DFT results

We ran PBE on Ba$_{2}$CuCrF$_{8}$ (Fmmm, no. 69) (+1.5% biaxial strain in the (100) plane, other dimensions held) and found that its net spin moment is 0.38 Bohr magnetons per atom. We ran PBE+U on CdMnTi$_{2}$O$_{6}$ (R3, no. 146) (+2.4% shear strain between [11-20] and [0001]) and found that its net spin moment is 0.50 Bohr magnetons per atom. When FePtNi6 (Cmcm) (+1.5% biaxial strain in the (010) plane) is calculated with PBEsol, the net spin moment is 0.87 Bohr magnetons per atom. We ran r2SCAN on Co$_{2}$InGe (Fm$\bar{3}$m, no. 225) and found that its net spin moment is 0.43 Bohr magnetons per atom. When C15 TaCo2 (Fd-3m) is calculated with revTPSS, the net spin moment is 0.25 Bohr magnetons per atom. We ran PBE on L12 FePd$_{3}$ (Pm$\bar{3}$m, no. 221) and found that its net spin moment is 1.08 Bohr magnetons per atom. As measured, FePd3 (Pm-3m) has a saturation moment per atom of 1.1 μB (Cu3Au type, polycrystal, atomically ordered, extrapolated to 0 K, magnetisation). When Ru$_{3}$Co$_{3}$Al$_{2}$ (P$\bar{6}$m2, no. 187) is calculated with vdW-DF2, the net spin moment is 0.73 Bohr magnetons per atom. When VWO$_{5}$ (I4mm, no. 107) (on the lattice of SnWO5) is calculated with LDA, the net spin moment is 0.00 Bohr magnetons per atom. When Li$_{3}$Zn$_{4}$VO$_{8}$ (C2/m, no. 12) is calculated with r2SCAN, the net spin moment is 0.00 Bohr magnetons per atom. We ran LDA on MnPd (Pm$\bar{3}$m, no. 221) (on the lattice of MnHg) and found that its net spin moment is 0.00 Bohr magnetons per atom. When Fe$_{2}$PtPd (Pmmm, no. 47) is calculated with PBEsol, the net spin moment is 1.62 Bohr magnetons per atom. We ran LDA on InMnO3 (P63/mmc) (-1.6% biaxial strain in the (0001) plane) (remark: not the ground state) and found that its net spin moment is 0.75 Bohr magnetons per atom. When MnBr2 (C2/m) (+1.5% shear strain between [010] and [001]) is calculated with LDA (VWN), the net spin moment is 0.00 Bohr magnetons per atom. We ran PBEsol on CoPd$_{2}$Au$_{2}$Cu (Pm, no. 6) (-1% biaxial strain in the (001) plane) and found that its net spin moment is 0.38 Bohr magnetons per atom. When KMnW$_{2}$O$_{8}$ (P$\bar{1}$, no. 2) is calculated with r2SCAN, the net spin moment is 0.00 Bohr magnetons per atom. When Sr$_{2}$Eu$_{2}$Zn$_{3}$Si$_{5}$ (P$\bar{6}$m2, no. 187) is calculated with PBE+U, the net spin moment is 1.18 Bohr magnetons per atom. We ran HSEsol on manganous oxide (MnO) (I$\bar{4}$m2, no. 119) and found that its net spin moment is 0.00 Bohr magnetons per atom. We ran r2SCAN on LaCrGe$_{3}$ (P6$_{3}$/mmc, no. 194) and found that its net spin moment is 0.31 Bohr magnetons per atom. Experimentally, LaCrGe3 (P63/mmc) has a saturation moment per atom of 0.25 μB (hexagonal). We ran PBEsol on NiPt (R-3m) and found that its net spin moment is 0.49 Bohr magnetons per atom. Experiment gives Ni0.5Pt0.5 (alloy, Fm-3m) a saturation moment per atom of 0.22 μB (average moment per atom). We ran PBEsol on CsMn$_{2}$P$_{2}$ (I4/mmm, no. 139) (spins alternating (100) planes) and found that its net spin moment is 0.00 Bohr magnetons per atom. When CoPd$_{3}$Ni$_{2}$ (C2/m, no. 12) (-1.5% uniaxial strain along [001]) is calculated with LDA, the net spin moment is 0.69 Bohr magnetons per atom. We ran PBE on Nb$_{2}$TiVO$_{8}$ (Cm, no. 8) (-0.8% biaxial strain in the (001) plane) and found that its net spin moment is 0.18 Bohr magnetons per atom. We ran r2SCAN on Co$_{3}$P$_{2}$O$_{9}$ (I4cm, no. 108) and found that its net spin moment is 0.21 Bohr magnetons per atom. We ran PBE on HfVO$_{4}$ (Cmmm, no. 65) (-1.5% uniaxial strain along [001]) and found that its net spin moment is 0.17 Bohr magnetons per atom.